[HISS] Rb2InH5 in I4mm: calculated Eg = 2.9 eV
[r2SCAN] MoPt2-type VPt2 in Immm: density of states within about 0.2 eV of the Fermi energy = 0.648 states/eV per atom, mean Fermi speed = 4.922 10⁵ m/s
[r2SCAN] Cu2Al3 in P-3m1, -1% uniaxial strain along [11-20]: cell parameter a = 4.106 Å, c lattice constant = 4.996 Å, D_calc = 4.771 g cm⁻³, nearest-neighbor distance averaged over all atoms = 2.456 Å, shortest Cu–X distance (X in the first shell) = 2.447 Å, maximum distance from Cu to its first-shell neighbors = 2.896 Å; vs observed: unstrained Cu2Al3 (P-3m1): a = 4.106, c = 5.094 Å (powder)
[OFR2] TiTaSi2 in Immm: density of states within about 0.2 eV of the Fermi energy = 0.441 states/eV per atom, mean Fermi speed = 5.770 10⁵ m/s
[PBEsol] LiLa2AgO2Se2 in P-4m2: mean atomic volume = 19 A^3/atom
[r2SCAN] Mg2NiGa3 in Pmm2: density of states within about 0.2 eV of the Fermi energy = 0.326 states/eV per atom
[r²SCAN+rVV10] HfRu2Si2 in I4/mmm: density of states within about 0.2 eV of the Fermi energy = 0.301 states/eV per atom
[SG4] Ba2HfS2Se2 in I4/mmm: mean atomic volume = 28 A^3/atom